Calculated properties

DFT-r2SCAN predicts that the Pt-Ga compound PtGa₃ (space group #63) has a cell volume per atom of 16.7 Å3/atom.

r2SCAN+U gives the copper magnesium palladium fluoride CuMgPdF₆ (space group #102) a cell volume per atom of 12.0 Å3/atom.

DFT-r2SCAN predicts that the Ba-Ag-Au compound BaAg₂Au (space group #166) has a cell volume per atom of 26.9 Å3/atom.

DFT-r2SCAN predicts that O₆Pb₂SbTl (space group #15) has a cell volume per atom of 14.3 Å3/atom.

DFT-r2SCAN predicts that the potassium indium molybdenum oxide KInMo₂O₈ (space group #62) has a cell volume per atom of 15.9 Å3/atom. When it is measured, the volume is 15.81 Å³/atom (diffraction).

DFT-r2SCAN gives the cerium cobalt boride CeCo₄B₄ (space group #137) a cell volume per atom of 9.9 Å3/atom. As measured, it has a volume of 10.04 Å³/atom (diffraction).

DFT-r2SCAN predicts that the yttrium iron telluride Y₄FeTe (space group #62) has a cell volume per atom of 27.0 Å3/atom.

DFT-r2SCAN predicts that the thallium cadmium fluoride TlCd₂F₅ (space group #63) has a cell volume per atom of 17.4 Å3/atom.

DFT-r2SCAN gives the palladium bismuth antimonide Pd₃Bi₂Sb₂ (space group #12) a cell volume per atom of 23.0 Å3/atom.

DFT-r2SCAN gives the promethium samarium nitride PmSm₄N₅ (space group #79) a cell volume per atom of 16.2 Å3/atom.

DFT-r2SCAN predicts that the Pr-Mg-Ni compound Pr₂MgNi₂ (space group #127) has a cell volume per atom of 22.2 Å3/atom.

DFT-r2SCAN predicts that Hf6Ni16Si7 (space group Fm-3m) has a cell volume per atom of 12.5 Å3/atom.

DFT-r2SCAN gives FeCoZn2 (space group P4mm) a cell volume per atom of 12.5 Å3/atom.

DFT-r2SCAN predicts that the cesium potassium zinc fluoride CsK₂ZnF₆ (space group #14) has a cell volume per atom of 18.1 Å3/atom.

DFT-r2SCAN gives the Fe-Ni-Rh compound Fe₄NiRh₃ (space group #139) a cell volume per atom of 13.0 Å3/atom.

DFT-r2SCAN predicts that the Sc-Zn-Bi compound Sc₆ZnBi₂ (space group #189) has a cell volume per atom of 23.8 Å3/atom.